How well do first-principles methods describe SiC4H8Br4 (P-421c)?

Volume. Measurements give 15.38 Å³/atom (diffraction). Calculations give 15.81 Å³/atom with r2SCAN and 14.64 Å³/atom with r2SCAN+rVV10.